{"compound": "epsilon-InSe", "space_group": "P-6m2", "method": "PET-OMat-S+D3(BJ) (machine-learned potential)", "single-crystal elastic constant C44 [GPa]": 10.36, "Hill-averaged Poisson ratio": 0.281}
{"compound": "TiNbMo4", "space_group": "P2/m, monoclinic", "method": "LAK", "theoretical VBM–CBM gap [eV]": 0.00}
{"compound": "ScInAl2N4", "space_group": "P-42m", "system": "on the lattice of ScGaAl2N4", "method": "GGA-PBEsol", "average distance from each atom to its closest neighbor [Å]": 1.919, "average distance from the In site to its 4 nearest neighbors [Å]": 2.091}
{"compound": "PbGeI4", "space_group": "C2/m, monoclinic", "method": "GGA-PBE", "wavenumber of the lowest-lying optical phonon at the Brillouin zone centre (negative if imaginary) [cm⁻¹]": -82.86}
{"compound": "Cr3FeO6", "space_group": "R3, rhombohedral", "system": "-2% biaxial strain parallel to (0001)", "method": "GGA-PBEsol", "largest on-site spin moment [μ_B]": 3.955}
{"compound": "CdSeMoO6", "system": "sheet, in-plane εxx = εyy = -1.5%", "method": "r2SCAN meta-GGA", "E_vac − E_CBM [eV]": 5.10}
{"compound": "cubic lithium bismuthide", "method": "PBE+D3(BJ)", "directional harmonic mean hole mass ⟨1/mh*⟩⁻¹ [m0]": 0.205}
{"compound": "cubic Ag2O", "space_group": "Pn-3m", "system": "-1.6% biaxial strain in the (001) plane", "method": "MACE-MPA-0+D3(BJ) (machine-learned potential)", "remark": "without LO-TO splitting", "ω_max(Γ) [cm⁻¹]": 530, "experimental value": "unstrained Ag2O (Pn-3m): highest zone-centre phonon 540 cm⁻¹ (powder, 300 K, far-infrared absorption)"}
{"compound": "TiBi2S6", "space_group": "Fdd2", "system": "-1.5% biaxial strain in the (001) plane", "method": "GGA-PBE", "cell length a [Å]": 7.261, "lattice parameter b [Å]": 16.73, "unit-cell edge length c [Å]": 20.68, "D_calc [g/cm3]": 3.480, "average distance from each atom to its closest neighbor [Å]": 2.246, "minimum distance from Bi to its nearest neighbors [Å]": 2.506}
{"compound": "Al2SiO5", "space_group": "C2/c, monoclinic", "method": "GGA-PBEsol", "energy difference ΔE with respect to the Pnnm phase [meV per atom]": 48.98}
{"compound": "LaNi3B2", "space_group": "P6/mmm, hexagonal", "method": "r2SCAN meta-GGA", "mean atomic volume [Å³ per atom]": 11.7}
{"compound": "ZrTi2SnS8", "system": "sheet, in-plane εxx = εyy = +4%", "method": "GGA-PBEsol", "E_vac − E_CBM [eV]": 5.85}
{"compound": "WMo2N3", "space_group": "P-3m1, trigonal", "system": "uniaxial [1-100] strain of -1%", "method": "GGA-PBEsol", "mean atomic volume [Å³ per atom]": 9.8}
{"compound": "HfTiBr5Cl3", "space_group": "P1", "system": "+1.5% biaxial strain in the (001) plane", "method": "PBE+D3(BJ)", "remark": "doubtful", "me* [m0]": 3.76}
{"compound": "DyMn2Si2", "space_group": "I4/mmm", "method": "GGA-PBEsol", "mean atomic volume [Å³ per atom]": 15.0}
{"compound": "Lu2Fe3Si5", "space_group": "Ibam, orthorhombic", "method": "PET-OMat-S (machine-learned potential)", "wavenumber of the lowest-lying optical phonon at the Brillouin zone centre (negative if imaginary) [cm⁻¹]": 82.02}
{"compound": "MoWO5", "space_group": "I4mm", "method": "vdW-DF-cx", "mean atomic volume [Å³ per atom]": 17.5}
{"compound": "TaNbP2", "space_group": "Imm2", "system": "+3% biaxial strain in the (001) plane", "method": "PET-OMAD-S (machine-learned potential)", "strain energy [meV per atom]": 29.24, "average in-plane normal stress (+ tensile, − compressive) [GPa]": 10.00}
{"compound": "K2AgGaH6", "space_group": "Fm-3m, cubic", "system": "P = 3 GPa", "method": "RPBE", "theoretical VBM–CBM gap [eV]": 0.00}
{"compound": "SrAl2ZrO6", "space_group": "P4/mmm, tetragonal", "method": "HSE06+D3(BJ)-ATM", "theoretical VBM–CBM gap [eV]": 3.09}
{"compound": "calcium digermanide", "space_group": "Cmmm, orthorhombic", "method": "MACE-MPA-0 (machine-learned potential)", "remark": "doubtful: it relaxed to a cell whose proportions differ from the given one's by over 8%", "mean atomic volume [Å³ per atom]": 24.0}
{"compound": "C15 ScFe2", "method": "PET-OMat-S (machine-learned potential)", "arithmetic mean of the Voigt and Reuss shear moduli [GPa]": 65.60, "E_Hill [GPa]": 157.9, "single-crystal elastic constant C11 [GPa]": 165.6, "single-crystal elastic constant C12 [GPa]": 50.25, "single-crystal elastic constant C44 [GPa]": 71.49, "Hill-averaged Poisson ratio": 0.203}
{"compound": "Pt2CoIrSi4", "space_group": "Pm, monoclinic", "method": "PET-OMat-S (machine-learned potential)", "incompressibility [GPa]": 190}
{"compound": "Mg2Pb3S4Se", "space_group": "Imm2, orthorhombic", "system": "+2% biaxial strain parallel to (001)", "method": "GGA-PBEsol", "cell length a [Å]": 4.037, "lattice parameter b [Å]": 5.899, "unit-cell edge length c [Å]": 19.99, "D_calc [g/cm3]": 6.120, "average distance from each atom to its closest neighbor [Å]": 2.750, "minimum distance from Pb to its nearest neighbors [Å]": 2.817}
{"compound": "SnZnSSe", "space_group": "P-6m2, hexagonal", "method": "optB88-vdW", "E_f [eV atom⁻¹]": -0.42}
{"compound": "CaLu2ZrCu4", "space_group": "R-3m", "system": "-0.75% uniaxial strain along [0001]", "method": "GGA-PBE", "cell length a [Å]": 4.786, "unit-cell edge length c [Å]": 23.71, "D_calc [g/cm3]": 7.790, "average distance from each atom to its closest neighbor [Å]": 2.818, "minimum distance from Zr to its nearest neighbors [Å]": 2.769, "maximum first-shell Zr–neighbour separation r_max [Å]": 2.885}
{"compound": "Ta2VC3", "space_group": "P-6, hexagonal", "method": "GGA-PBEsol", "E_f [eV atom⁻¹]": -0.04}
{"compound": "Cd3B2Sn3C2", "space_group": "P-6m2, hexagonal", "method": "PET-OMAD-S (machine-learned potential)", "single-crystal elastic constant C44 [GPa]": 25.03, "Hill-averaged Poisson ratio": 0.337, "vL (polycrystal) [km s⁻¹]": 4.292, "shear sound speed (polycrystalline) [km s⁻¹]": 2.131, "Debye temperature ΘD from the average sound velocity [K]": 274.3}
{"compound": "ordered InTe0.5Se0.5", "space_group": "R3m, rhombohedral", "method": "r2SCAN+D3(BJ)", "E_f [eV atom⁻¹]": -0.54}
{"compound": "Cu3SbS4", "space_group": "I-43m", "method": "rSCAN", "directional harmonic mean hole mass ⟨1/mh*⟩⁻¹ [m0]": 1.493}
{"compound": "t-hafnium oxide", "system": "-2% biaxial strain parallel to (001)", "method": "GGA-PBEsol", "remark": "without LO-TO splitting", "ω_max(Γ) [cm⁻¹]": 717, "experimental value": "unstrained HfO2 (P21/c): highest zone-centre phonon 773 cm⁻¹ (Raman scattering)"}
{"compound": "Ga3NPAs", "space_group": "P3m1", "system": "-2.4% biaxial strain in the (11-20) plane", "method": "GGA-PBEsol", "mean atomic volume [Å³ per atom]": 17.7}